{"formula": "chalcopyrite ZnGeAs₂", "sg": "I4̄2d", "xc": "DFT-PBEsol", "atomic volume [A^3/atom]": 22, "measured": "volume = 22.40 Å³/atom (diffraction)"}
{"formula": "CrCl₂", "sg": "Pnnm", "xc": "RPBE", "remark": "it relaxed far from the starting structure", "atomic volume [A^3/atom]": 38, "measured": "volume = 22.88 Å³/atom (diffraction)"}
{"formula": "ferruccite (NaBF₄)", "sg": "Cmcm", "xc": "PET-MAD (a learned potential that was trained on r2SCAN), at its own relaxed structure and not DFT's", "atomic volume [A^3/atom]": 12, "measured": "volume = 12.11 Å³/atom (diffraction)"}
{"formula": "tetragonal Na₃PS₄", "xc": "revPBE", "atomic volume [A^3/atom]": 23, "measured": "volume = 21.44 Å³/atom (300 K, diffraction)"}
{"formula": "ReB₄", "sg": "P6₃/mmc", "xc": "r2SCANh", "atomic volume [A^3/atom]": 8}
{"formula": "perovskite SmCrO₃", "xc": "r2SCANh", "atomic volume [A^3/atom]": 11, "measured": "SmCrO3 (Pm-3m): volume = 11.50 Å³/atom (diffraction)"}
{"formula": "wolframite InTaO4", "sg": "P2/c", "xc": "B3LYP", "atomic volume [A^3/atom]": 12, "measured": "volume = 11.98 Å³/atom (diffraction)"}
{"formula": "2-MnP₄", "sg": "P1̄", "xc": "rVV10", "atomic volume [A^3/atom]": 15, "measured": "volume = 14.61 Å³/atom (diffraction)"}
{"formula": "monoclinic LaNbO₄", "xc": "hybrid DFT (HSE06)", "atomic volume [A^3/atom]": 14, "measured": "volume = 13.85 Å³/atom (diffraction)"}
{"formula": "hcp Gd", "xc": "DFT (r2SCAN)", "atomic volume [A^3/atom]": 34, "measured": "volume = 33.10 Å³/atom (diffraction)"}
{"formula": "Zr₅Sn₃", "sg": "P6₃/mcm", "xc": "DFT (r2SCAN)", "atomic volume [A^3/atom]": 23}
{"formula": "antifluorite Mg2Sn", "sg": "Fm-3m", "xc": "PBE+D3", "atomic volume [A^3/atom]": 25, "measured": "volume = 25.80 Å³/atom (diffraction)"}
{"formula": "NdAlGe", "sg": "I41md", "xc": "PBE+D3", "atomic volume [A^3/atom]": 22}
{"formula": "filled skutterudite PrFe₄P₁₂", "xc": "DFT (LDA)", "atomic volume [A^3/atom]": 13, "measured": "volume = 14.03 Å³/atom (diffraction)"}
{"formula": "hexagonal close-packed Tm", "xc": "rev-vdW-DF2", "atomic volume [A^3/atom]": 29, "measured": "volume = 30.27 Å³/atom (diffraction)"}
{"formula": "Ba₃Ta₂Se₉", "sg": "P2₁/c", "xc": "rev-vdW-DF2", "atomic volume [A^3/atom]": 28, "measured": "volume = 28.37 Å³/atom (273 K, diffraction)"}